Calculated properties

CsLiCdTe2 (cesium lithium cadmium telluride) (I-4m2) by WC => V/N 33 Å³ per atom
Mo2VC2 (molybdenum vanadium carbide) (R-3m), constrained to the Ta2VC2 lattice by DFT (r2SCAN) => ρ0 × λ (∥ c) 10.11 10⁻¹⁶ Ω m²
Cd3HgTl4Cl4 (cadmium mercury thallium chloride) (I-42m) by DFT (r2SCAN) => V/N 30 Å³ per atom
Nb5Co intermetallic (P2/m) by SevenNet-l3i5 (machine-learned potential) => largest normal-mode wavenumber at the simulation cell's Brillouin-zone center 211.8 cm-1
Sr2CuO2Se (P4/mmm) by r2SCAN+rVV10 => electronic density of states near the Fermi level (within about 0.4 eV) 0.210 states/eV per atom
LiCu2AsS4 (I-42m) by r2SCAN-L (remark: doubtful: it includes the strain energy of another functional's geometry) => heat of formation -0.5 eV/atom
CdInAsS (R3m) by hybrid DFT (HSE06) => computed minimum direct energy gap 0.848 eV
Ca6PtAg intermetallic (Amm2), uniaxially strained by +1.5% along [010] by HSE12+SOC => V/N 33 Å³ per atom
CdAlPSe (R3m) by DFT (PBEsol) => conduction-band effective mass 0.12 m_e
Y2PtZn intermetallic (Amm2) by BEEF-vdW => heat of formation -0.8 eV/atom
ScAlWO6 (scandium aluminum tungsten oxide) (P-31c) by DFT (PBEsol) => hole effective mass (harmonic mean over directions) 2.039 m_e, G_Hill 92.14 GPa, E_Hill 236.7 GPa, single-crystal elastic constant C11 354.1 GPa, single-crystal elastic constant C12 149.5 GPa
B2S2O9 (C2) by HSE06+D3(BJ) => computed minimum direct energy gap 9.483 eV
Ca2Zn3Se5 (calcium zinc selenide) (R3m) by hybrid DFT (HSE06) => computed electronic band gap 2.4 eV
YTiIrZn intermetallic (F-43m) by MACE-MPA-0 (machine-learned potential) => lowest ω_opt(Γ) (< 0 if imaginary) 14.22 cm-1
SrMgZn2F8 (strontium magnesium zinc fluoride) (Cmmm), +2.4% (001) biaxial strain by DFT (r2SCAN) (remark: without LO-TO splitting) => maximum zone-center phonon frequency (no LO-TO splitting) 481 cm-1
VPd3 (Pm-3m) by DFT (r2SCAN) => lowest ω_opt(Γ) (< 0 if imaginary) 136.7 cm-1
rock-salt MgSe (Fm-3m), +3.6% uniaxial strain along [001], other dimensions held by r2SCAN+D3(BJ) => total (electronic + ionic) dielectric constant 21
AgNi4Zn5 intermetallic (P4/mmm) by DFT (r2SCAN) => heat of formation -0.2 eV/atom
SrTeO4 (R-3m) by PBEsol+U => V/N 13 Å³ per atom; vs experimental value: SrTeO4 (Pbcn): volume 15.40 Å³/atom (295 K, diffraction)
Sn3SiGe4 (Amm2), +1% biaxial strain in the (100) plane by DFT (r2SCAN) => V/N 27 Å³ per atom
NaO3 (sodium oxide) (P2_1) by HISS (remark: doubtful: it relaxed to a cell whose proportions differ from the given one's by over 8%; without LO-TO splitting) => maximum zone-center phonon frequency (no LO-TO splitting) 1197 cm-1
YAgSi (yttrium silver silicide) (P-6m2) by SevenNet-l3i5 (machine-learned potential) => lowest ω_opt(Γ) (< 0 if imaginary) 107.6 cm-1
LaAlTa2O8 (lanthanum aluminum tantalum oxide) (Imm2) by DFT (PBEsol) => heat of formation -3.0 eV/atom
TiCuIn intermetallic (P6_3mc), constrained to the HfCuIn lattice by DFT (r2SCAN) (remark: without LO-TO splitting) => maximum zone-center phonon frequency (no LO-TO splitting) 209 cm-1